DFT results

Within DFT-r2SCAN, LiLaGaNbN4 (space group P31) is found to have a heat of formation of -1.11 eV/atom. Mn2BeB7 (space group Pm) was studied in DFT-r2SCAN, where its heat of formation equals -0.19 eV/atom. Within DFT-r2SCAN, Ca2Ti3N5 (space group R-3m) is found to have a heat of formation of -1.68 eV/atom. TlCuS (space group No. 129) was studied in r2SCAN+rVV10, where its heat of formation equals -0.34 eV/atom. As measured, TlCuS (P4/nmm) has a formation enthalpy of -88.31 kJ/mol (298 K, EMF of cells with a Cu+ solid electrolyte).